{"formula": "Ti2CN", "sg": "C2/m", "case": "-3% uniaxial deformation along [100]", "xc": "GGA-PBEsol", "average volume per atom [Å³ per atom]": 9.5}
{"formula": "PtCoU2Ge", "sg": "Pmc21", "xc": "PET-OMat-S (machine-learned potential)", "bulk modulus [GPa]": 143}
{"formula": "WSi2", "sg": "Pnma", "xc": "MS0", "average volume per atom [Å³ per atom]": 14.1, "measured": "WSi2 (I4/mmm): volume = 13.48 Å³/atom (diffraction)"}
{"formula": "Mo5VTiTa", "sg": "I4mm", "xc": "DFT-LDA", "remark": "doubtful: it includes the strain energy of another functional's geometry", "formation enthalpy [eV/atom]": -0.11}